{"compound": "CoNi₃Si₈", "space_group": "Cmmm", "system": "+1.5% uniaxial strain along [010]", "method": "GFN1-xTB (tight binding)", "energy relative to the unstrained cell [meV/atom]": 0.208, "uniaxial stress, positive in tension [GPa]": 0.178}
{"compound": "Mn3AlC", "space_group": "Pm-3m", "system": "at 10 GPa", "method": "PBE", "net magnetic moment [μB per atom]": 0.76, "experiment": "Mn3AlC (Pm-3m): net moment = 0.72 μB/atom (extrapolated to 0 K, from the saturation magnetisation, on an induction-melted alloy)"}